Calculated properties

Task: estimate the GGA-PBEsol result for Y4CoCuS2 in Amm2 (+3% biaxial strain in the (001) plane).
Answer: average volume per atom 21.1 Å^3/atom

Task: estimate the r2SCAN meta-GGA result for Ru₄Rh₂NiAl₇ in #12 (under 9 GPa pressure).
Answer: average volume per atom 12.5 Å^3/atom

Q: What does SevenNet-0 (machine-learned potential) give for Ag2ZnCl4 in Aem2?
A: The average volume per atom is 28.2 Å^3/atom.

Task: estimate the r2SCAN meta-GGA result for Si5Ge3Sn2 in Cm (+1.5% uniaxial strain along [001]).
Answer: average volume per atom 23.6 Å^3/atom

Task: estimate the SevenNet-l3i5 (machine-learned potential) result for Al₉Ga₃N₂ in #164.
Answer: average volume per atom 15.3 Å^3/atom

Task: estimate the CHGNet 0.3.0 (machine-learned potential) result for TaNiPt in #12 (under 6 GPa pressure).
Answer: average volume per atom 14.4 Å^3/atom

Task: estimate the MS0 result for P2O2Se in I4/mmm.
Answer: average volume per atom 12.6 Å^3/atom

Task: estimate the GGA-PBEsol result for CuAl₆ in #139 ((001) biaxial strain, ε = -0.75%).
Answer: average volume per atom 15.2 Å^3/atom

Task: estimate the r2SCAN+rVV10 result for C₆H₈Cl₂N₂Ni in #13 (under 3 GPa pressure).
Answer: average volume per atom 9.5 Å^3/atom

Q: What does GGA-PBEsol give for CdSbTe₂Cl in #12?
A: The average volume per atom is 30.3 Å^3/atom.

Q: What does PET-OMAD-S+D3(BJ) (machine-learned potential) give for SnPt₄S₁₀ in #12 (under 4.5 GPa pressure)?
A: The average volume per atom is 16.1 Å^3/atom.

Q: What does GGA-PBEsol give for Ba₃Sr₃Ir₃Al₂Ga in #8 (-1.6% [010] uniaxial strain)?
A: The average volume per atom is 33.4 Å^3/atom.

Task: estimate the HSE06 hybrid DFT result for HfTiFe₃Sb₂ in #1.
Answer: average volume per atom 15.1 Å^3/atom

Q: What does GGA-PBEsol give for Ru₃Ni in #123?
A: The average volume per atom is 12.7 Å^3/atom.

Task: estimate the PET-MAD-S 1.6 (machine-learned potential) result for MoW₂Al₆ in #21.
Answer: average volume per atom 15.1 Å^3/atom

Q: What does PET-OMat-S (machine-learned potential) give for Rh4CuAl5 in P4/mmm (+2.4% biaxial strain in the (001) plane)?
A: The average volume per atom is 13.7 Å^3/atom.

Q: What does HSE06 hybrid DFT give for wurtzite beryllium selenide?
A: The average volume per atom is 17.0 Å^3/atom.

Task: estimate the r2SCAN meta-GGA result for PtAuPb₂ in #164.
Answer: average volume per atom 24.1 Å^3/atom

Q: What does rVV10 give for CH₄N₂Se in #113 ((001) biaxial strain, ε = +3%)?
A: The average volume per atom is 14.5 Å^3/atom.

Task: estimate the MACE-MPA-0 (machine-learned potential) result for Cu₅Ge in #12 ((100) biaxial strain, ε = -3.6%).
Answer: average volume per atom 12.1 Å^3/atom

Task: estimate the r2SCAN meta-GGA result for HfNbCrN3 in C2/c.
Answer: average volume per atom 10.6 Å^3/atom

Task: estimate the vdW-DF3-opt2 result for HfNb4C5 in R-3m.
Answer: average volume per atom 11.4 Å^3/atom

Q: What does r2SCAN meta-GGA give for Hf4VMoN4 in Cm?
A: The average volume per atom is 12.7 Å^3/atom.

Q: What does rVV10 give for S2As2O9 in P21/c (at 2 GPa)?
A: The average volume per atom is 13.0 Å^3/atom.
Measurements on S2As2O9 (P21/c) at ambient pressure find a volume of 14.13 Å³/atom (diffraction).